PBEsol predicts that Ag2InPt (I-4m2) (remark: doubtful: it relaxed to a cell whose proportions differ from the given one's by over 8%) has a cell volume per atom of 16.9 A^3/atom.

LDA predicts that AuAlSe2 (P-4m2) has a cell volume per atom of 21.4 A^3/atom.

Measurements on unstrained IrV (P4/mmm) find a volume of 13.79 Å³/atom (diffraction). HSE06 gives L10 IrV (P4/mmm) (-0.5% biaxial strain in the (100) plane) a cell volume per atom of 13.4 A^3/atom.

TM predicts that Al3Rh2 (P-3m1) has a cell volume per atom of 15.2 A^3/atom.

r2SCAN+rVV10 gives Rb2ZrI6 (Fm-3m) a cell volume per atom of 42.3 A^3/atom.

r2SCAN gives Rh5Co (P4/mmm) (at 3 GPa) (remark: doubtful) a cell volume per atom of 13.2 A^3/atom.

r2SCAN gives AlGaPSb (P3m1) a cell volume per atom of 24.5 A^3/atom.

HSE06 gives Cd2S2SeZn (Cmc2_1) a cell volume per atom of 24.6 A^3/atom.

EAM (force field) gives FeNi5 (P2/m) a cell volume per atom of 11.0 A^3/atom.

HSE06 predicts that Ba2AgAuO4 (C2/m) has a cell volume per atom of 17.9 A^3/atom.

r2SCAN+rVV10 predicts that CsNiO2Rb (Cmcm) has a cell volume per atom of 23.8 A^3/atom.

MACE-MPA-0 (machine-learned potential) predicts that Hg2Mg2Se3Te (R3m) has a cell volume per atom of 30.9 A^3/atom.